DFT results

Q: What does PBEsol give for Cs5AuO2Te (P4/mmm) (-0.75% uniaxial strain along [001]) (remark: doubtful)?
A: The hole mass (harmonic mean over directions) is 1.651 m_e.

Task: estimate the PBEsol result for Ag₄Pb (C2/m, #12) (remark: doubtful: the cells may differ in a second way, such as a distortion that only some of them made, so their differences needn't come from the stated change).
Answer: bulk modulus 90 GPa

Q: What does HSE06 give for Mn3GaVSe8 (R3m) (+1% biaxial strain in the (0001) plane, other dimensions held) (remark: doubtful)?
A: The net magnetic moment is 0.54 μB per atom.

Q: What does PBEsol give for CoRhNi₄Zn₂C₂ (I4/mmm, #139)?
A: The lowest optical phonon at the zone centre (negative if imaginary) is -51.05 cm⁻¹.

Q: What does evGW0@r2SCAN give for beta-InSe (P6₃/mmc, #194) (starting from the P63/mmc structure)?
A: The computed smallest direct gap is 1.448 eV.
When InSe (P63/mmc) is measured, the band gap is 1.28 eV.

Task: estimate the rVV10 result for C₃H₅AuClN (P2₁/m, #11).
Answer: computed smallest direct gap 3.500 eV

Q: What does r²SCAN give for In₂Al₂PAs₃ (Cmm2, #35) ((001) in-plane biaxial strain of -3%)?
A: The computed band gap is 1.37 eV.

Q: What does r²SCAN give for Bi₃O₄Cl (P4/mmm, #123) (fixed Bi₃O₄Br cell)?
A: The elastic constant C33 is 69.74 GPa, the elastic constant C44 is 10.00 GPa and the Poisson's ratio (Hill average) is 0.310.

Task: estimate the B3LYP result for Rb₂K₂MgBi₂ (R3̄m, #166).
Answer: computed band gap 1.11 eV

Task: estimate the BEEF-vdW result for Pt₂Pd₃Si₄ (P3m1, #156) (external pressure of 2.5 GPa).
Answer: volume 16.2 Å³ per atom

Task: estimate the MACE-MPA-0 (machine-learned potential) result for Mn₂FeSn (P4/mmm, #123).
Answer: formation energy 0.10 eV per atom

Q: What does TPSS give for B1 SiC (remark: doubtful: it includes the strain energy of another functional's geometry)?
A: The formation energy is 0.33 eV per atom.
Experimentally, SiC (3C, F-43m) has a formation enthalpy of -62.7 kJ/mol, or -0.325 eV/atom (298 K).